Calculated properties

galena (PbS) (Fm-3m) | LDA (remark: without LO-TO splitting) | maximum zone-center phonon frequency (no LO-TO splitting) 59 cm-1; vs lab value: highest zone-centre phonon 65.04 cm⁻¹ (300 K, zone-centre TO phonon)
luzonite-type In$_{0.25}$Ga$_{0.75}$As, lattice fixed to that of Al$_3$InAs$_4$ | r2SCAN | theoretical electronic band gap 0.55 eV; vs lab value: In0.25Ga0.75As (alloy, F-43m): band gap 1.18 eV (film, strained on GaAs, optical measurement)
CoF2 (P42/mnm) | PBE (remark: doubtful) | harmonic average of the effective mass of holes over crystal directions 4.653 m₀ | polycrystalline Poisson's ratio ν (Hill average) 0.355 | v$_t$ (polycrystal) 2.726 km s⁻¹ | Θ$_D$ (elastic) 398.4 K; vs lab value: Poisson's ratio 0.347 (rutile, 298 K, Hill average from single-crystal elastic constants, ultrasonic pulse), transverse speed of sound 2.92 km/s (rutile, polycrystal), Debye temperature 422.5 K (rutile, 298 K, from elastic constants, from Hill average sound velocities at room temperature, ultrasonic pulse)
delta-AuSn, strained +3% in shear between [0001] and [11$\bar{2}$0] | PBE | D(E) averaged from about 0.2 eV below to about 0.2 eV above E$_F$ 0.337 states/eV per atom | average Fermi velocity 11.40 10⁵ m/s | strain energy 1.462 meV atom⁻¹ | shear stress 0.702 GPa
Cs$_2$SnClI$_5$ (I4mm, No. 107), under 2 GPa pressure | PW91 | V/N 38.5 Å³/atom
Sr$_2$CoMnO$_5$ (P4/mmm, No. 123), +1.2% strain applied along the [001] axis | MACE-MPA-0 (machine-learned potential) | strain energy 0.995 meV atom⁻¹ | applied uniaxial stress (σ > 0 for tension) 2.004 GPa
Ta$_2$NbN$_3$ (P$\bar{6}$2m, No. 189) | PBEsol | heat of formation -1.37 eV/atom
BiSb$_3$Te$_6$, isolated sheet, strained +1.5% along both in-plane axes | PBEsol+D3(BJ) | electron affinity (EA) 4.56 eV
Sc$_4$Y$_3$N$_7$ (C2/m, No. 12) | r2SCAN | V/N 12.8 Å³/atom
GeSi$_2$O$_6$ (C2, No. 5), -1.6% strain applied along the [001] axis | PBE (remark: doubtful) | shortest Ge–neighbor distance in the first coordination shell 1.751 Å | first-shell Ge bond distance (max.) 1.753 Å
Sr$_2$CaTi$_3$O$_9$ (P4/mmm, No. 123), under 6 GPa pressure | LAK | electron effective mass 0.60 m₀
BN (P$\bar{6}$m2, No. 187), under 4 GPa pressure | vdW-DF-cx | V/N 8.1 Å³/atom; vs lab value: BN (F-43m) at ambient pressure: volume 5.91 Å³/atom (diffraction)
CaMgF4 (Cmmm), +3.6% uniaxial strain along [100], other dimensions held | PBE | lowest Γ-point phonon frequency excluding acoustic modes (imaginary reported as negative) 77.91 cm-1 | direction-averaged optical dielectric constant 2.032 | mean long-wavelength refractive index 1.426
GaIn3As3Sb (Pmm2) | PBEsol | bulk modulus B 54 GPa
ReMoO$_5$ (Cc, No. 9), under 8 GPa pressure | LDA (remark: doubtful: the average over energy may be far from the value at the Fermi level itself, and can even change the other way) | D(E) averaged from about 0.4 eV below to about 0.4 eV above E$_F$ 0.375 states/eV per atom
wurtzite CdO | PBE+U | V/N 16.8 Å³/atom; vs lab value: CdO (Fm-3m): volume 12.95 Å³/atom (diffraction)
ordered Cd$_3$As$_{1.5}$P$_{0.5}$ (R$\bar{3}$m, No. 166) | MACE-MPA-0 (machine-learned potential) | heat of formation 0.08 eV/atom
ordered MoS$_{0.5}$Se$_{1.5}$, isolated sheet, ε = +3.2% along the shortest lattice translation, zero transverse strain | PBEsol | theoretical direct gap E$_g$,dir 1.451 eV
alpha-Ta$_2$C (P$\bar{3}$m1, No. 164), ε$_{biax}$ = -1.2% in the (0001) plane | LDA | Fermi-level density of states 0.232 states/eV per atom | strain energy 7.790 meV atom⁻¹ | avg. in-plane stress (+ = tension) -7.741 GPa
ZnHgSeTe (P3m1) | PW91 (remark: doubtful: it includes the strain energy of another functional's geometry) | heat of formation -0.31 eV/atom
FePtNi2 (Pmma), +1.2% uniaxial strain along [100] | PBEsol | magnetic moment per atom 1.18 μ_B/atom
PbCuOF (P4/nmm, No. 129), lattice fixed to that of BaCuOF | PBE | theoretical electronic band gap 0.21 eV
ZnSiS$_3$ (Cc, No. 9), -1.5% strain applied along the [001] axis | PBEsol | first-shell S bond distance (max.) 2.427 Å | mean strain normal to the load axis 0.506 %
TaWCN (Cm, No. 8), +4.5% [010] uniaxial strain, lateral dimensions fixed | PBEsol | mean nearest-neighbor separation 2.197 Å | shortest W–neighbor distance in the first coordination shell 2.213 Å | first-shell W bond distance (max.) 2.260 Å